We ran PBE+D3(BJ) on the (110) surface of θ-Al2O3 [C2/m] (8.6 Å film) and found that its electron affinity is 3.36 eV. In experiments on Al2O3 (amorphous), the electron affinity is 3 eV.

We ran r2SCAN+rVV10 on the (110) surface of MgO [F-43m] (9.6 Å film) and found that its electron affinity is 2.28 eV. In the lab, MgO (rocksalt, Fm-3m) shows an electron affinity of 0.85 eV (300 K).

We ran DFT (PBEsol) on a 2D slab of aluminum nitride (AlN) and found that its electron affinity is 2.44 eV.

We ran HSE06@PBE on the (10$\bar{1}$0) AgLiCl$_{2}$ surface [R$\bar{3}$m] (4.3 Å slab) and found that its electron affinity is 3.37 eV.

When the (11$\bar{2}$0) InAlBi$_{2}$ surface [R$\bar{3}$m] (4.3 Å slab) is calculated with DFT (PBE), the electron affinity is 4.15 eV.

We ran HSE06@PBE on a sheet of r-BN [R3m] (4 layers) (remark: doubtful) and found that its electron affinity is 1.25 eV. Experimentally, BN (cubic, F-43m) has an electron affinity of -0.3 eV.

When the (11$\bar{2}$0) MgZnO$_{2}$ surface [R3m] (9.7 Å slab) is calculated with DFT (PBEsol), the electron affinity is 3.69 eV.

We ran DFT-LDA on a 2D slab of ZnTiAs$_{2}$S$_{8}$ [C2] (1 ML) and found that its electron affinity is 5.72 eV.

We ran DFT-LDA on a 2D slab of Sn$_{3}$PbS$_{2}$Se$_{2}$ (remark: doubtful) and found that its electron affinity is 3.26 eV.

We ran PBE+D3(BJ) on a 2D slab of indium monosulfide (InS) [P6$_{3}$/mmc] (1 ML) and found that its electron affinity is 4.56 eV.

We ran DFT (PBE) on the (100) ferroelectric orthorhombic hafnia surface (13.2 Å slab) and found that its electron affinity is 2.84 eV. Experiment gives HfO2 (phase not stated) an electron affinity of 2.5 eV.

We ran rev-vdW-DF2 on the (110) SnGe surface [F$\bar{4}$3m] (H-passivated thin film, t = 8.8 Å) and found that its electron affinity is 4.20 eV.

We ran DFT (PBEsol) on a (11-20)-oriented surface of ordered In0.25Ga0.25Al0.5P [R3m, rhombohedral] (d_slab = 5.9 Å) and found that its electron affinity is 5.04 eV.

We ran DFT-LDA on a 2D slab of orthorhombic palladium disulfide [Pbca] (1 ML) and found that its electron affinity is 4.60 eV.

When the (100) FeAlF$_{5}$ surface [Immm] (7.2 Å slab) is calculated with RPBE, the electron affinity is 3.74 eV.

When the (10-10) surface of wurtzite ZnS [P63mc] (13.1 Å film) is calculated with HSE06@PBE, the electron affinity is 3.36 eV. When ZnS (zincblende, F-43m) is measured, the electron affinity is 3.9 eV.

When the (11-20) surface of ScGaN2 [P3m1] (6.7 Å film) is calculated with HSE06 hybrid DFT, the electron affinity is 2.06 eV.

We ran TPSS on the (110) SnGeSeTe surface [P4mm] (5.9 Å slab) and found that its electron affinity is 3.26 eV.

We ran PBE+D4 on a sheet of β-InSe [P63/mmc] (2 layers) and found that its electron affinity is 4.72 eV. In the lab, InSe (layered, R3m) shows an electron affinity of 4.45 eV (few layers).

We ran DFT (PBE) on the (100) face of Sr2MoRuO6 [I4/m] (d_slab = 11.2 Å) and found that its electron affinity is 3.83 eV.

When the (11$\bar{2}$0) MgZnTe$_{2}$ surface [P3m1] (8.9 Å slab) is calculated with DFT (PBE), the electron affinity is 3.40 eV.

We ran DFT (PBEsol) on the (110) surface of Ca3BN3 [P4/mmm] (10.0 Å film) and found that its electron affinity is 2.06 eV.

When a 2D slab of Zr$_{3}$PtSeS$_{7}$ is calculated with HSE06@PBE, the electron affinity is 5.15 eV.

We ran HSE06 hybrid DFT on the (11$\bar{2}$0) MgCdSSe surface [R3m] (4.2 Å slab) and found that its electron affinity is 3.26 eV.

When bismuth replacing molybdenum (next to 4 S and 2 Se) in a sheet of MoSSe (8.33% Bi doping) is calculated with r2SCAN meta-GGA, the electron affinity is 5.25 eV.

When the (010) beta-gallium(III) selenide surface [Cc] (17.5 Å slab) is calculated with HSE06@PBE, the electron affinity is 3.76 eV.

We ran DFT (PBE) on the (11$\bar{2}$0) Sn$_{4}$PbS$_{3}$Te$_{2}$ surface [R3m] (6.5 Å slab) and found that its electron affinity is 3.88 eV.

We ran PBE+D4 on the (11-20) surface of Al2GaNP2 [P3m1] (3.6 Å film) and found that its electron affinity is 3.79 eV.

When a 2D slab of HfSSe is calculated with DFT (PBEsol) (remark: doubtful), the electron affinity is 5.08 eV.

We ran DFT (PBE) on the (11$\bar{2}$0) YScAlN$_{3}$ surface [P3m1] (8.0 Å slab) and found that its electron affinity is 2.38 eV.

We ran DFT (PBE) on a 2D slab of ZnBi$_{2}$Te$_{4}$ [R$\bar{3}$m] (layer count 2) and found that its electron affinity is 4.43 eV.

We ran DFT (PBEsol) on a (11$\bar{2}$0) surface slab of aluminum antimonide (AlSb) (thickness t ≈ 11 Å) and found that its electron affinity is 3.95 eV.